Calculated properties

In3AlP4 in I-42m, -2.4% biaxial strain in the (100) plane, other dimensions held | DFT-LDA | calculated lowest direct band-gap energy E_dir 1.236 eV [observed: In3AlP4 (alloy, P63mc): band gap 2.05 eV (nanostructure, 300 K, cathodoluminescence)]
hexagonal LiVTe2 in #194, +1% (0001) biaxial strain | r2SCAN meta-GGA | lowest optical phonon frequency at Γ (imaginary shown as negative) 36.38 1/cm
orthorhombic ordered ZnS0.4Te0.6 in #44 | PET-OMat-S+D3(BJ) (machine-learned potential) | G_Hill 27.32 GPa | polycrystalline Young's modulus (Hill) 70.58 GPa | Poisson's ratio from the Hill-averaged bulk and shear moduli 0.292 | speed of sound (longitudinal, polycrystalline) 4.200 km/s | transverse sound velocity vt of the polycrystalline aggregate 2.277 km/s | Debye temperature from elastic wave velocities 260.8 K
rhombohedral MgGeN2 in #166, +3% (10-10) biaxial strain | r2SCAN meta-GGA | lowest optical phonon frequency at Γ (imaginary shown as negative) 178.7 1/cm | average lattice thermal conductivity at 300 K 11.96 W/mK | phonon thermal conductivity perpendicular to the c-axis at 300 K 13.43 W/mK | κph ∥ c at 300 K 9.031 W/mK | isotopically pure lattice thermal conductivity κ_pure at 300 K, averaged over x, y and z 12.37 W/mK
Li3UO4 in I4/mmm, +3% uniaxial strain along [100], other dimensions held | DFT (PBEsol) | maximum site-projected spin moment 0.781 μB | total energy per atom referenced to zero strain 6.194 meV/atom | uniaxial stress (+ tensile, − compressive) 6.075 GPa
tetragonal ordered Ba0.5Ca0.5NiSi in #99 | r2SCAN meta-GGA | formation energy from the elements -0.5 eV atom⁻¹
hexagonal ordered Al0.5Ga0.5 in #187 | r2SCAN meta-GGA | density 4.812 g cm⁻³ | ⟨dNN⟩ 2.864 angstrom | unit-cell parameter a 2.872 angstrom | unit-cell edge length c 4.670 angstrom | average distance from the Al site to its 12 nearest neighbors 2.868 angstrom
orthorhombic K2PtS2 in #71, +3% (010) biaxial strain | DFT (PBEsol) (remark: without LO-TO splitting) | highest Γ-point phonon frequency 344 1/cm
rhombohedral Cs3Ag3As2 in #166, lattice fixed to that of Cs3Ag3P2 | r2SCAN meta-GGA (remark: without LO-TO splitting) | highest Γ-point phonon frequency 236 1/cm
monoclinic Pb3GeSSe3 in #8 | r2SCAN meta-GGA | conduction-band effective mass 0.20 m0
β-V2O5, +2.4% (001) biaxial strain | r2SCAN+D3(BJ) | calculated energy band gap 1.7 eV [observed: unstrained V2O5 (orthorhombic layered (Pmmn)): optical gap 2.3 eV (single crystal, 300 K, transmission EELS)]
monoclinic Zn6S5Te in #8, uniaxial ε_[010] = +2%, ε⊥ = 0 | DFT (PBEsol) (remark: without LO-TO splitting) | highest Γ-point phonon frequency 329 1/cm
trigonal Lu2O2Te in #164, -1% (10-10) biaxial strain | r2SCAN meta-GGA | total energy per atom referenced to zero strain 2.477 meV/atom | average in-plane stress (tensile positive) -2.257 GPa
orthorhombic InSnSb2 in #65 | HSE06 hybrid DFT | formation energy from the elements 0.1 eV atom⁻¹
rhombohedral InGa2B2As5 in #160 | r2SCAN meta-GGA | calculated energy band gap 0.0 eV
damiaoite (PtIn2), -2.4% (111) biaxial strain | DFT-LDA (remark: without LO-TO splitting) | highest Γ-point phonon frequency 159 1/cm